Computed values

orthorhombic GaBNP (Pmc2_1, orthorhombic) / HSEsol / calculated lowest direct bandgap: 1.433 eV
trigonal BeS (P-3m1, trigonal), fixed BeSe cell / B3PW91 / calculated lowest direct bandgap: 5.921 eV
rhombohedral GeSbSe3 (R-3, rhombohedral), ε_[1-100] = +1%, uniaxial / sX-LDA / calculated lowest direct bandgap: 0.348 eV
monoclinic Ge4S2SeTe (Cm, monoclinic), at 1 GPa / B3LYP / calculated lowest direct bandgap: 0.922 eV
rhombohedral Ga2Tl2S3Se (R3m, rhombohedral) / HSE06+D3(BJ) / calculated lowest direct bandgap: 0.807 eV
monoclinic KHS (P2_1/m, monoclinic), (001) in-plane biaxial strain of +2.4%, no out-of-plane cell relaxation / DFT-PBEsol / calculated lowest direct bandgap: 3.099 eV
tetragonal GeO2 (I-4m2, tetragonal) / DFT-HSE06 / calculated lowest direct bandgap: 5.773 eV [experiment: GeO2 (rutile, P42/mnm): band gap = 4.68 eV (10 K, optical absorption)]
Mg2Pb3S5 (R-3m), -2% uniaxial strain along [1-100] / DFT-HSE06 / calculated lowest direct bandgap: 1.414 eV / strain energy Es: 2.072 meV atom⁻¹ / stress along the uniaxial loading direction (positive for tension): -1.454 GPa
KNaTl2Br4 (P2/m) / DFT-PBEsol / calculated lowest direct bandgap: 2.818 eV
orthorhombic Ba5P4 (Cmce, orthorhombic), +3% equibiaxial strain in (001) / DFT-HSE06 / calculated lowest direct bandgap: 1.745 eV
Zn2Si2P3Sb (C2) / r²SCAN0 / calculated lowest direct bandgap: 2.356 eV
rock salt BN / DFT-HSE06 / calculated lowest direct bandgap: 7.339 eV [experiment: BN (hexagonal (layered), P63/mmc): smallest direct gap = 6.42 eV (film, 300 K, photocurrent excitation spectroscopy)]
tetragonal Bi2O2Se (I4/mmm, tetragonal) / PBE0 / calculated lowest direct bandgap: 2.895 eV
triclinic AlPS3Se (P1, triclinic) / mBJ / calculated lowest direct bandgap: 2.930 eV
Ge3SiO8 (Pmmm) / DFT-HSE06 / calculated lowest direct bandgap: 4.378 eV
double perovskite TaLa2NaO6, ε_[100] = +3%, uniaxial / HISS / calculated lowest direct bandgap: 6.644 eV
monoclinic HfAu2Cl2Br4 (C2/m, monoclinic) / DD-r²SCANH / calculated lowest direct bandgap: 3.861 eV
trigonal PbNa2Cl6 (P-3m1, trigonal) / DFT-HSE06 / calculated lowest direct bandgap: 2.751 eV
rhombohedral Zn5Cd2Te7 (R3m, rhombohedral) / DFT-PBEsol / calculated lowest direct bandgap: 0.848 eV
palmierite-type V2Ba3O8, at 4 GPa / DFT-HSE06 / calculated lowest direct bandgap: 5.616 eV [experiment: V2Ba3O8 (R-3m) at ambient pressure: optical gap = 3.57 eV (powder, diffuse reflectance edge)]
trigonal Ti3HfSi2C6 (P3m1, trigonal), +1.5% equibiaxial strain in (0001) / DFT-HSE06 / calculated lowest direct bandgap: 1.642 eV
tetragonal CuBiSeO (P4/nmm, tetragonal), -1.5% equibiaxial strain in (001) / r²SCAN0 / calculated lowest direct bandgap: 2.566 eV
monoclinic Cs4HCl2Br (P2/m, monoclinic) / AM05 / calculated lowest direct bandgap: 3.448 eV
CaMg2Bi2 (P-3m1), +0.75% biaxial strain in the (0001) plane / DFT-HSE06 / calculated lowest direct bandgap: 0.963 eV